According to OFR2, Mg$_{4}$Ag$_{4}$BiSb$_{3}$ (I4mm, no. 107) has a calculated E$_{gap}$ of 0.00 eV.
At the v2-sregTM level, an ultrathin sheet of GeS (P6$_{3}$mc, no. 186) (layer count 2) shows a calculated E$_{gap}$ of 1.31 eV. When GeS (Pnma) is measured, the band gap is 1.6 eV (nanostructure, 60 layers, absorption edge).
At the PBEsol+DMFT level, the (110) surface of Sc$_{2}$RhZn (Fm$\bar{3}$m, no. 225) (4.6 Å thick film) shows a calculated E$_{gap}$ of 0.00 eV.
At the DFT-HSE06 level, CoV (Pm$\bar{3}$m, no. 221) shows a calculated E$_{gap}$ of 0.00 eV.
At the r²SCAN+SOC level, the (100) surface of ZrTiAg (I4mm) (9.3 Å film) shows a calculated E$_{gap}$ of 0.00 eV.
According to DFT-HSE06, the (11-20) surface of Fe2Co (P-3m1) (7.9 Å film) has a calculated E$_{gap}$ of 0.00 eV.
At the TASK level, SrInP (P4/nmm) shows a calculated E$_{gap}$ of 0.00 eV.
According to MS1, the (100) surface of LaRh$_{2}$SbAs (P4/nmm, no. 129) (4.4 Å thick film) has a calculated E$_{gap}$ of 0.00 eV.